When rhombohedral TaWMoN<sub>3</sub> (R3) (+1.5% biaxial strain in the (0001) plane, other dimensions held) is calculated with DFT-r2SCAN, the average DOS within approximately ±0.2 eV of the Fermi level is 0.498 states/eV per atom, the E(ε) − E(0) is 11.62 meV atom⁻¹ and the ⟨σ<sub>∥</sub>⟩ (tension positive) is 11.60 GPa. We ran DFT-PBEsol on orthorhombic Cs<sub>2</sub>Ca<sub>2</sub>Cl<sub>5</sub>Br (Cmmm) and found that its electron effective mass is 0.37 mₑ. We ran PBE0 on rhombohedral HgZnSeTe (R3m) and found that its calculated E<sub>g</sub> is 0.77 eV. When a free-standing 2D crystal of SnGeS<sub>2</sub> (+1.5% uniaxial strain in its plane, at right angles to a shortest lattice vector) is calculated with DFT-PBE, the calculated E<sub>g</sub> is 0.95 eV. We ran revPBE+D3 on rhombohedral InGaN<sub>2</sub> (R3m) (+0.75% biaxial strain in the (0001) plane) and found that its calculated smallest direct gap is 0.226 eV. In experiments on In0.5Ga0.5N (alloy, wurtzite, P63mc), the band gap is 1.75 eV (film, 295 K, optical absorption). When orthorhombic NaYZr<sub>2</sub>O<sub>6</sub> (Amm2) (at 1.5 GPa) is calculated with DFT-PBE, the cell parameter a is 8.263 Å, the unit-cell edge length b is 5.722 Å, the c is 5.960 Å, the volumetric mass density is 4.600 g cm⁻³, the average distance from each atom to its closest neighbor is 2.088 Å and the minimum first-shell coordination distance d<sub>min</sub> of Na is 2.412 Å. We ran PET-OMAD-S (machine-learned potential) on trigonal In<sub>2</sub>PSb (P3m1) and found that its stiffness matrix element C44 is 19.41 GPa, its Poisson's ratio from the Hill-averaged bulk and shear moduli is 0.308, its Vickers hardness (empirical model) is 3.327 GPa, its speed of sound (longitudinal, polycrystalline) is 3.860 km/s, its transverse wave speed c<sub>T</sub> in a polycrystalline solid is 2.032 km/s and its Debye temperature Θ<sub>D</sub> from the average sound velocity is 218.3 K. We ran DFT-PBEsol on tetragonal Cd<sub>3</sub>SeTe<sub>2</sub> (I-4m2) (-3.6% uniaxial strain along [100]) and found that its electron effective mass is 0.05 mₑ. We ran PET-OMat-S (machine-learned potential) on cubic Ni<sub>2</sub>MnGa (Fm-3m) (-0.5% biaxial strain in the (001) plane) and found that its average volume per atom is 12.1 Å3/atom. When LiVO2 (P4/mmm) is calculated with DFT-PBEsol (remark: not the ground state), the bulk modulus B<sub>0</sub> is 198 GPa. We ran DFT-PBEsol on rock-salt HfN and found that its average DOS within approximately ±0.2 eV of the Fermi level is 0.313 states/eV per atom and its mean Fermi velocity ⟨v<sub>F</sub>⟩ is 10.68 10⁵ m/s. We ran SCAN on trigonal CrVBi<sub>2</sub> (P-3m1) and found that its magnetization M is 1.25 Bohr magnetons per atom.